First-principles data

Calculations on AuSn (P6/mmm) with r2SCAN meta-GGA yield a volume of 24.3 Å^3/atom. When AuSn (P63/mmc) is measured, the volume is 22.35 Å³/atom (diffraction). With DFT-LDA, we obtain for Cu (Fm-3m) a DOS near EF (about ±0.2 eV) of 0.276 states/eV per atom, an avg. Fermi velocity vF of 11.55 10⁵ m/s, a ħω_p (directional average) of 9.511 eV and a direction-averaged ρλ of 6.325 10⁻¹⁶ Ω m². Experimentally, Cu (Fm-3m) has a plasma energy of 9.3 eV (bulk). Calculations on Ta2WMoP4 (tantalum tungsten molybdenum phosphide) (Amm2) with r2SCAN meta-GGA yield a DOS near EF (about ±0.2 eV) of 0.357 states/eV per atom. Calculations on CaCo2SiGe (I4mm) with vdW-DF-cx yield a volume of 15.2 Å^3/atom. With r2SCAN+SOC, we obtain for Hf3NbCN3 (Immm) a volume of 11.6 Å^3/atom. Calculations on cobaltite (CoAsS) with r2SCAN meta-GGA yield a theoretical band gap of 1.11 eV. Experimentally, CoAsS (Pca21) has a band gap of 0.6 eV (cobaltite, 298 K). With PET-MAD-S 1.6 (machine-learned potential), we obtain for ScAgCuAl (F-43m) a volume of 16.3 Å^3/atom. Calculations on B7NP6 (I-4m2) with DFT-LDA yield a conduction-band effective mass of 0.34 m0. Calculations on Rh2NiInB (rhodium nickel indium boride) (P4/mmm) with MACE-MPA-0 (machine-learned potential) yield an elastic constant C44 of 50.34 GPa, a Poisson's ratio νH in the Hill approximation of 0.324, a longitudinal sound velocity vl (polycrystalline) of 5.249 km s⁻¹, a polycrystalline shear wave velocity of 2.677 km s⁻¹ and a Debye characteristic temperature from elastic data of 375.7 K. With r2SCAN+rVV10+SOC, we obtain for Ga2AlAsSb2 (Imm2) a volume of 26.5 Å^3/atom. Calculations on Al7P2As3Sb2 (R3m) with DFT (PBEsol) (remark: without LO-TO splitting) yield an ω_max(Γ) of 436 1/cm. With HSE06 hybrid DFT, we obtain for Ca2CuO3 (calcium copper oxide) (Immm) (+1% equibiaxial strain in (100)) a wavenumber of the lowest-lying optical phonon at the Brillouin zone centre (negative if imaginary) of 158.3 1/cm. Calculations on FeNbF6 (Fm-3m) (-1% biaxial strain in the (001) plane) with MVS yield a magnetization M of 0.38 μB per atom. With SevenNet-0 (machine-learned potential), we obtain for Mg2HgZn5Se8 (magnesium mercury zinc selenide) (P3m1) (remark: without LO-TO splitting) an ω_max(Γ) of 277 1/cm. With HSE06 hybrid DFT, we obtain for SrCu4P2 (strontium copper phosphide) (R-3m) (remark: without LO-TO splitting) an ω_max(Γ) of 293 1/cm. With r2SCAN meta-GGA, we obtain for WGe5C6 (C222) (on the lattice of WSi5C6) an avg. NN distance rNN of 1.915 Å and a mean distance between the germanium site and the 4 closest atoms of 1.913 Å. With MACE-MPA-0 (machine-learned potential), we obtain for TaNb3As2P2 (Cm) (-1.2% equibiaxial strain in (001)) a strain energy Es of 5.292 meV per atom and an average in-plane stress (tensile positive) of -4.347 GPa. With DFT (PBEsol), we obtain for LaYPdZn intermetallic (F-43m) a density of 7.228 g/cm3, an avg. NN distance rNN of 3.101 Å, a cell parameter a of 7.161 Å and a mean distance between the palladium site and the 8 closest atoms of 3.101 Å. Calculations on GeSc2STe3 (R3m) (+1% equibiaxial strain in (0001)) with LDA (VWN) yield a DOS near EF (about ±0.2 eV) of 0.275 states/eV per atom. Calculations on VGa intermetallic (Cmcm) with GAM yield a wavenumber of the lowest-lying optical phonon at the Brillouin zone centre (negative if imaginary) of 50.35 1/cm. With HSE06 hybrid DFT, we obtain for YAgAs (P63/mmc) (on the lattice of YPdAs) a DOS near EF (about ±0.2 eV) of 0.506 states/eV per atom. Calculations on MgHg3RhNi (C2/m) (at 8 GPa) with HSE06 hybrid DFT yield a DOS near EF (about ±0.2 eV) of 0.328 states/eV per atom. With QSGW, we obtain for ZrTi2Ni3Si3 (P3m1) (+3% biaxial strain in the (0001) plane) a theoretical band gap of 0.69 eV. Calculations on MgAgCl3 (R-3) with r2SCAN+D3(BJ)-ATM (remark: doubtful) yield a hole conductivity effective mass (directional harmonic mean) of 2.280 m0. Calculations on W2IrRu intermetallic (P4/mmm) with HSE06 hybrid DFT yield a volume of 14.6 Å^3/atom. With PET-MAD-S 1.6 (machine-learned potential), we obtain for LaCdZnAl2 intermetallic (I-4m2) a volume of 21.3 Å^3/atom. With DFT (PBEsol), we obtain for Ta2NbMoC3 (tantalum niobium molybdenum carbide) (R3m) (remark: without LO-TO splitting) an ω_max(Γ) of 690 1/cm. With DFT-LDA, we obtain for Na2TlNbO4 (sodium thallium niobium oxide) (I-42m) (-3% equibiaxial strain in (001)) a strain energy Es of 7.325 meV per atom and an average in-plane stress (tensile positive) of -2.306 GPa. Calculations on Y4Ti4Si3Ge (I4mm) with r2SCAN meta-GGA yield a DOS near EF (about ±0.4 eV) of 0.942 states/eV per atom. Calculations on LiNO3 (R-3c) with r2SCAN meta-GGA yield a wavenumber of the lowest-lying optical phonon at the Brillouin zone centre (negative if imaginary) of 137.9 1/cm. With r2SCAN+rVV10, we obtain for Mg2NiN2 (C2/m) (+1.5% biaxial strain in the (001) plane) a DOS near EF (about ±0.2 eV) of 0.138 states/eV per atom, a strain energy Es of 4.221 meV per atom and an average in-plane stress (tensile positive) of 3.735 GPa. With rVV10, we obtain for LuScCCl2 (P2/m) (remark: doubtful: it relaxed to a cell whose proportions differ from the given one's by over 8%) a hole conductivity effective mass (directional harmonic mean) of 0.834 m0, a VRH shear modulus G of 27.99 GPa, an aggregate Young's modulus Y (VRH) of 70.30 GPa, a highest zone-center phonon frequency of the computed cell of 568.6 1/cm, a ΔH_mix relative to Lu2CCl2 (R-3m) and Sc2CCl2 (R-3m) of 9.465 meV per atom and a Poisson's ratio νH in the Hill approximation of 0.256.